First-principles data

We ran r2SCAN+rVV10 on molybdenum-site niobium (NbMo) in hexagonal MoWTe$_{4}$ (P-6m2, hexagonal) (substitution level 1/4) and found that its theoretical maximum gap around the Fermi energy is 0.520 eV and its theoretical occupied-unoccupied gap is 0.000 eV.

When rhombohedral Sr$_{2}$NCl (strontium nitride chloride) (R-3m, rhombohedral) (+1% biaxial strain in the (0001) plane) is calculated with HSE06@PBE, the theoretical maximum gap around the Fermi energy is 3.013 eV and the theoretical occupied-unoccupied gap is 3.013 eV.

When a neutral beryllium interstitial ($\mathrm{Be_{i}}$) in cubic Be$_{4}$TeSe$_{3}$ (P-43m, cubic) (simulation box of 32 atoms) is calculated with r²SCAN, the theoretical maximum gap around the Fermi energy is 1.038 eV and the theoretical occupied-unoccupied gap is 1.038 eV.

We ran PBE on triclinic Al$_{5}$In$_{2}$AsSb$_{6}$ (P1, triclinic) and found that its theoretical maximum gap around the Fermi energy is 0.634 eV and its theoretical occupied-unoccupied gap is 0.634 eV.

We ran PBE on a neutral gallium antisite on the indium site (GaIn) (site 2 of 3) in monoclinic AlGa$_{4}$In$_{3}$P$_{8}$ (Pm, monoclinic) (simulation box of 32 atoms) and found that its theoretical maximum gap around the Fermi energy is 1.000 eV and its theoretical occupied-unoccupied gap is 1.000 eV.

We ran PBE+U on cubic perovskite potassium trifluorozincate and found that its theoretical maximum gap around the Fermi energy is 4.584 eV and its theoretical occupied-unoccupied gap is 4.584 eV.

When a neutral silicon antisite on the germanium site (SiGe) in tetragonal Zn$_{2}$SiGeAs$_{4}$ (I-4, tetragonal) (simulation box of 40 atoms) is calculated with PBE, the theoretical maximum gap around the Fermi energy is 0.459 eV and the theoretical occupied-unoccupied gap is 0.459 eV.

We ran PBE on rhombohedral Mn$_{3}$MgLi$_{2}$O$_{8}$ (R-3m, rhombohedral) and found that its theoretical maximum gap around the Fermi energy is 0.951 eV and its theoretical occupied-unoccupied gap is 0.951 eV.

We ran MS2 on neutral lithium in an interstitial position ($\mathrm{Li_{i}}$) in clausthalite (lead(II) selenide) (simulation box of 32 atoms) and found that its theoretical maximum gap around the Fermi energy is 0.208 eV and its theoretical occupied-unoccupied gap is 0.000 eV. Measurements on undoped PbSe (Fm-3m) find a band gap of 0.27 eV (powder, diffuse reflectance).

We ran HSE06 on GeSi3O8 (P2/m) and found that its theoretical maximum gap around the Fermi energy is 5.538 eV and its theoretical occupied-unoccupied gap is 5.538 eV.

When selenium-site iodine (ISe) (site 2 of 7) in trigonal W$_{4}$Se$_{7}$Te (P3m1, trigonal) (substitution level 1/28) is calculated with PBE+D3(BJ), the theoretical maximum gap around the Fermi energy is 0.297 eV and the theoretical occupied-unoccupied gap is 0.000 eV.

We ran PBEsol+D3(BJ) on a neutral Al-on-In antisite in InAl2Sb3 (Cm) (30-atom cell) and found that its theoretical maximum gap around the Fermi energy is 0.881 eV and its theoretical occupied-unoccupied gap is 0.881 eV.

When a neutral hafnium antisite on the silicon site (HfSi) in rhombohedral HfSiC$_{2}$ (R3m, rhombohedral) (+2.25% biaxial strain in the (0001) plane of the ordered structure, 28-atom supercell) is calculated with MS2, the theoretical maximum gap around the Fermi energy is 1.165 eV and the theoretical occupied-unoccupied gap is 1.165 eV.

We ran PBE0 on zirconium-site hafnium (HfZr) in orthorhombic Pb$_{2}$ZrTiO$_{6}$ (PZT 50/50) (Pmm2, orthorhombic) (substitution level 1/4) and found that its theoretical maximum gap around the Fermi energy is 4.128 eV and its theoretical occupied-unoccupied gap is 4.128 eV.

We ran HSE06@PBE on tetragonal AlBN$_{2}$ (P-4m2, tetragonal) and found that its theoretical maximum gap around the Fermi energy is 4.444 eV and its theoretical occupied-unoccupied gap is 4.444 eV.

When monoclinic NbTa$_{3}$O$_{10}$ (Pm, monoclinic) is calculated with PBEsol, the theoretical maximum gap around the Fermi energy is 1.791 eV and the theoretical occupied-unoccupied gap is 1.791 eV.

When selenium-site bismuth (BiSe) in tetragonal GaAlCu$_{2}$Se$_{4}$ (I-4, tetragonal) (substitution level 1/16) is calculated with HSEsol, the theoretical maximum gap around the Fermi energy is 0.384 eV and the theoretical occupied-unoccupied gap is 0.000 eV. Experimentally, undoped CuAl0.5Ga0.5Se2 (alloy) has a band gap of 2.21 eV (single crystal, 10 K, from A exciton series, wavelength-modulated reflectivity).

We ran HSEsol on perovskite potassium nickel trifluoride (Pm-3m, cubic) and found that its theoretical maximum gap around the Fermi energy is 5.962 eV, its theoretical occupied-unoccupied gap is 5.962 eV and its largest local magnetic moment (spin contribution) is 1.737 μ_B. Experiment gives it a band gap of 6.2 eV (cubic perovskite, approximate value) and an ordered moment of 2.2 μB (perovskite, for Ni).

We ran LDA on gallium-site tin (SnGa) in trigonal GaScYN$_{3}$ (P3m1, trigonal) (substitution level 1/4) and found that its theoretical maximum gap around the Fermi energy is 0.616 eV and its theoretical occupied-unoccupied gap is 0.000 eV.

When carbon-site nitrogen (NC) in orthorhombic SiC (silicon carbide) (Imm2, orthorhombic) (doped with 25% nitrogen and biaxially strained by +2.25% in the (110) plane) is calculated with rSCAN, the theoretical maximum gap around the Fermi energy is 1.292 eV and the theoretical occupied-unoccupied gap is 0.000 eV. Measurements on undoped SiC (phase not stated) find a band gap of 2.3 eV (298 K, one of two polymorphs).

When SrTiO3 (P4/mbm) is calculated with HSE06, the theoretical maximum gap around the Fermi energy is 3.334 eV and the theoretical occupied-unoccupied gap is 3.334 eV. In the lab, SrTiO3 (Pm-3m) shows a band gap of 3.2 eV (bulk).

When a neutral O interstitial in BaTiO3 (Amm2) (30-atom cell) is calculated with HSE03, the theoretical maximum gap around the Fermi energy is 3.542 eV and the theoretical occupied-unoccupied gap is 3.542 eV. Measurements on undoped BaTiO3 (tetragonal, P4mm) find a band gap of 3.2 eV (approximate).

When rhombohedral Sn$_{2}$SO$_{3}$ (R-3m, rhombohedral) is calculated with HSE06@PBE, the theoretical maximum gap around the Fermi energy is 3.040 eV and the theoretical occupied-unoccupied gap is 3.040 eV.

We ran GLLB-SC on Cd3S2Se (P3m1) and found that its theoretical maximum gap around the Fermi energy is 1.617 eV and its theoretical occupied-unoccupied gap is 1.617 eV.

When magnesium-site antimony (SbMg) in rhombohedral MgGeN$_{2}$ (magnesium germanium nitride) (R-3m, rhombohedral) (substitution level 1/7) is calculated with revTPSS, the theoretical maximum gap around the Fermi energy is 1.327 eV and the theoretical occupied-unoccupied gap is 0.000 eV. As measured, MgGeN2 (Pna21) has a band gap of 4.28 eV (film, optical transmittance).

When a neutral oxygen monovacancy (VO) (site 2 of 2) in hexagonal SiO$_{2}$ (silicon dioxide) (P6$_{3}$22, hexagonal) (simulation box of 36 atoms) is calculated with HSE06, the theoretical maximum gap around the Fermi energy is 6.744 eV and the theoretical occupied-unoccupied gap is 6.744 eV. Experimentally, undoped SiO2 (phase not stated) has a band gap of 9.0 eV (300 K).

We ran LDA on indium-site magnesium (MgIn) (site 2 of 2) in trigonal GaIn$_{2}$P$_{3}$ (P3m1, trigonal) (substitution level 1/8) and found that its theoretical maximum gap around the Fermi energy is 0.540 eV and its theoretical occupied-unoccupied gap is 0.000 eV.

We ran r²SCAN on phosphorus-site tin (SnP) in zinc-blende indium(III) phosphide (F-43m, cubic) (substitution level 1/16) and found that its theoretical maximum gap around the Fermi energy is 0.655 eV and its theoretical occupied-unoccupied gap is 0.000 eV. Experiment gives undoped InP (cubic (-43m), F-43m) a band gap of 1.35 eV.

We ran PBE on a neutral Ge vacancy in Ge3N4 (I-43d) (28-atom cell) and found that its theoretical maximum gap around the Fermi energy is 0.772 eV and its theoretical occupied-unoccupied gap is 0.198 eV.

When bismuth-site cadmium (CdBi) (6-fold site) in rhombohedral FeBi$_{2}$LaO$_{6}$ (R3, rhombohedral) (substitution level 1/6) is calculated with B3LYP (remark: doubtful: the run may have ended in a false, metastable or unconverged electronic or spin state), the theoretical maximum gap around the Fermi energy is 2.929 eV, the theoretical occupied-unoccupied gap is 2.929 eV, the cell spin magnetic moment is 8 μ_B and the largest local magnetic moment (spin contribution) is 3.933 μ_B.

When InGa2AlO6 (R3) is calculated with HSE06@PBE, the theoretical maximum gap around the Fermi energy is 3.948 eV and the theoretical occupied-unoccupied gap is 3.948 eV.

We ran PBEsol on neutral interstitial P (P_i) in NaPdPSe4 (Fmmm) (28-atom supercell) and found that its theoretical maximum gap around the Fermi energy is 0.490 eV and its theoretical occupied-unoccupied gap is 0.000 eV.